Calculated properties

* orthorhombic Mn₃Fe₃Cu₂ (space group Pmmm): r2SCAN (remark: the magnetic order is undecided) maximum atomic magnetic moment μ_max 3.69 μ_B, magnetization 1.31 T, abs((N_↑ − N_↓)/(N_↑ + N_↓)) at EF 49 %, lowest energy among non-FM spin configurations, referenced to FM -9 meV per magnetic atom
* tetragonal Bi₂CuO₄ (space group P4/ncc): r2SCAN maximum atomic magnetic moment μ_max 0.62 μ_B, magnetization 0.00 T, lowest energy among non-FM spin configurations, referenced to FM -11 meV per magnetic atom; vs measured: ordered moment 0.63 μB (for Cu, very low temperature)
* orthorhombic FeO (space group Immm): r2SCAN+U (remark: the magnetic order is undecided) maximum atomic magnetic moment μ_max 3.45 μ_B, magnetization 0.00 T; vs measured: FeO (Fm-3m): ordered moment 4.03 μB (for Fe, for the composition Fe₀.₉₉O, at 8 K, by neutron diffraction, on a powder)
* rhombohedral Fe₃O₂(O₂)₃ (space group R-3m): r2SCAN (remark: the magnetic order is undecided) maximum atomic magnetic moment μ_max 3.65 μ_B, magnetization 0.55 T, abs((N_↑ − N_↓)/(N_↑ + N_↓)) at EF 43 %, lowest energy among non-FM spin configurations, referenced to FM -213 meV per magnetic atom
* cubic Sc₂ZrAg (space group Fm-3m): r2SCAN maximum atomic magnetic moment μ_max 1.28 μ_B, magnetization 0.43 T, abs((N_↑ − N_↓)/(N_↑ + N_↓)) at EF 41 %, lowest energy among non-FM spin configurations, referenced to FM 79 meV per magnetic atom
* Zr6Ni23 (space group Fm-3m): r2SCAN+rVV10 (remark: the magnetic order is undecided) maximum atomic magnetic moment μ_max 0.37 μ_B, magnetization 0.13 T, abs((N_↑ − N_↓)/(N_↑ + N_↓)) at EF 38 %, lowest energy among non-FM spin configurations, referenced to FM 4 meV per magnetic atom
* monoclinic CaMn₃Al₉ (space group C2/m): r2SCAN maximum atomic magnetic moment μ_max 2.83 μ_B, magnetization 0.00 T, abs((N_↑ − N_↓)/(N_↑ + N_↓)) at EF 0.00 %, lowest energy among non-FM spin configurations, referenced to FM -13 meV per magnetic atom
* hexagonal Ti₃Co₂In₃ (space group P-62m): r2SCAN maximum atomic magnetic moment μ_max 1.28 μ_B, magnetization 0.00 T, abs((N_↑ − N_↓)/(N_↑ + N_↓)) at EF 0.00 %
* monoclinic BaMo(AsO₄)₂ (space group C2/m): r2SCAN+U maximum atomic magnetic moment μ_max 1.10 μ_B, magnetization 0.00 T, lowest energy among non-FM spin configurations, referenced to FM -9 meV per magnetic atom
* orthorhombic La₂CoC (space group Immm): r2SCAN+rVV10 maximum atomic magnetic moment μ_max 0.45 μ_B, magnetization 0.00 T, abs((N_↑ − N_↓)/(N_↑ + N_↓)) at EF 0.00 %, lowest energy among non-FM spin configurations, referenced to FM -47 meV per magnetic atom
* Nb12InSn3 (space group Pmmm): r2SCAN (remark: the magnetic order is undecided) maximum atomic magnetic moment μ_max 0.12 μ_B, magnetization 0.09 T, abs((N_↑ − N_↓)/(N_↑ + N_↓)) at EF 6 %, lowest energy among non-FM spin configurations, referenced to FM 2 meV per magnetic atom
* monoclinic MnFeB (space group C2/m): r2SCAN maximum atomic magnetic moment μ_max 2.55 μ_B, magnetization 0.00 T, abs((N_↑ − N_↓)/(N_↑ + N_↓)) at EF 0.00 %, lowest energy among non-FM spin configurations, referenced to FM -5 meV per magnetic atom
* Mo4(P4O13)(PO4)(P2O7) (space group P-1): r2SCAN+U maximum atomic magnetic moment μ_max 1.71 μ_B, magnetization 0.00 T, lowest energy among non-FM spin configurations, referenced to FM -19 meV per magnetic atom
* rhombohedral Y₆N (space group R-3): r2SCAN maximum atomic magnetic moment μ_max 0.16 μ_B, magnetization 0.00 T, abs((N_↑ − N_↓)/(N_↑ + N_↓)) at EF 0.00 %, lowest energy among non-FM spin configurations, referenced to FM -20.4 meV per magnetic atom
* tetragonal Sr₂CuCrO₃S (space group P4/nmm): r2SCAN+rVV10 maximum atomic magnetic moment μ_max 2.23 μ_B, magnetization 0.00 T, lowest energy among non-FM spin configurations, referenced to FM -15 meV per magnetic atom
* trigonal FeSi₃₅C₃₆ (space group P3m1): r2SCAN (remark: the magnetic order is undecided) maximum atomic magnetic moment μ_max 3.06 μ_B, magnetization 0.06 T, abs((N_↑ − N_↓)/(N_↑ + N_↓)) at EF 100 %, lowest energy among non-FM spin configurations, referenced to FM 0.0 meV per magnetic atom
* α-SrCr₂O₄: r2SCAN maximum atomic magnetic moment μ_max 2.38 μ_B, magnetization 0.00 T, lowest energy among non-FM spin configurations, referenced to FM -45 meV per magnetic atom
* Ni5Rh3 (space group Cmmm): r2SCAN maximum atomic magnetic moment μ_max 0.98 μ_B, magnetization 0.86 T, abs((N_↑ − N_↓)/(N_↑ + N_↓)) at EF 64 %, lowest energy among non-FM spin configurations, referenced to FM 57 meV per magnetic atom
* Mn2Al3Si2 (space group Cm): r2SCAN maximum atomic magnetic moment μ_max 0.94 μ_B, magnetization 0.00 T, abs((N_↑ − N_↓)/(N_↑ + N_↓)) at EF 0.00 %, lowest energy among non-FM spin configurations, referenced to FM -9 meV per magnetic atom
* tetragonal NdScSb (space group I4/mmm): r2SCAN+rVV10 (remark: 4f moments left out) maximum atomic magnetic moment μ_max 0.52 μ_B, magnetization 0.00 T, abs((N_↑ − N_↓)/(N_↑ + N_↓)) at EF 0.00 %, lowest energy among non-FM spin configurations, referenced to FM -10 meV per magnetic atom
* monoclinic La₂₈FePd₁₁ (space group Cm): r2SCAN maximum atomic magnetic moment μ_max 2.39 μ_B, magnetization 0.00 T, abs((N_↑ − N_↓)/(N_↑ + N_↓)) at EF 0.00 %, lowest energy among non-FM spin configurations, referenced to FM -35 meV per magnetic atom
* Cu16Cd8Sn7ReTe16S16 (space group Fmm2): r2SCAN+rVV10 (remark: the magnetic order is undecided) maximum atomic magnetic moment μ_max 0.47 μ_B, magnetization 0.01 T, lowest energy among non-FM spin configurations, referenced to FM -1 meV per magnetic atom
* monoclinic V₁₆NSe₁₅ (space group Cm): r2SCAN (remark: the magnetic order is undecided) maximum atomic magnetic moment μ_max 2.36 μ_B, magnetization 0.02 T, lowest energy among non-FM spin configurations, referenced to FM -230 meV per magnetic atom
* monoclinic KFeMo₂O₈ (space group C2/c): r2SCAN+U maximum atomic magnetic moment μ_max 4.04 μ_B, magnetization 0.00 T, lowest energy among non-FM spin configurations, referenced to FM -1 meV per magnetic atom
* hexagonal La₃Hg (space group P6₃/mmc): r2SCAN (remark: the magnetic order is undecided) maximum atomic magnetic moment μ_max 0.13 μ_B, magnetization 0.06 T, abs((N_↑ − N_↓)/(N_↑ + N_↓)) at EF 22 %, lowest energy among non-FM spin configurations, referenced to FM 2 meV per magnetic atom
* tetragonal TiAu₄ (space group I4/m): r2SCAN maximum atomic magnetic moment μ_max 0.59 μ_B, magnetization 0.00 T, abs((N_↑ − N_↓)/(N_↑ + N_↓)) at EF 0.00 %, lowest energy among non-FM spin configurations, referenced to FM -16 meV per magnetic atom
* BaUO3 (space group Pnma): r2SCAN+rVV10 (remark: the magnetic order is undecided) maximum atomic magnetic moment μ_max 1.62 μ_B, magnetization 0.27 T
* rhombohedral Sc₃Fe₇B₂ (space group R-3m): r2SCAN maximum atomic magnetic moment μ_max 2.62 μ_B, magnetization 0.97 T, abs((N_↑ − N_↓)/(N_↑ + N_↓)) at EF 4 %, lowest energy among non-FM spin configurations, referenced to FM 20 meV per magnetic atom
* monoclinic Be₁₅FeO₁₆ (space group Cm): r2SCAN (remark: the magnetic order is undecided) maximum atomic magnetic moment μ_max 3.14 μ_B, magnetization 0.20 T, lowest energy among non-FM spin configurations, referenced to FM 0.0 meV per magnetic atom
* triclinic Cs₂₄Cr₇MoO₂₈ (space group P1): r2SCAN+U maximum atomic magnetic moment μ_max 1.47 μ_B, magnetization 0.00 T, lowest energy among non-FM spin configurations, referenced to FM -37 meV per magnetic atom
* Fe7Re(PO4)8 (space group Pm): r2SCAN+U (remark: the magnetic order is undecided) maximum atomic magnetic moment μ_max 3.99 μ_B, magnetization 0.02 T, abs((N_↑ − N_↓)/(N_↑ + N_↓)) at EF 100 %, lowest energy among non-FM spin configurations, referenced to FM -51 meV per magnetic atom
* orthorhombic FeCoB₂ (space group Pmn2₁): r2SCAN maximum atomic magnetic moment μ_max 1.86 μ_B, magnetization 0.49 T, abs((N_↑ − N_↓)/(N_↑ + N_↓)) at EF 58 %, lowest energy among non-FM spin configurations, referenced to FM 8.1 meV per magnetic atom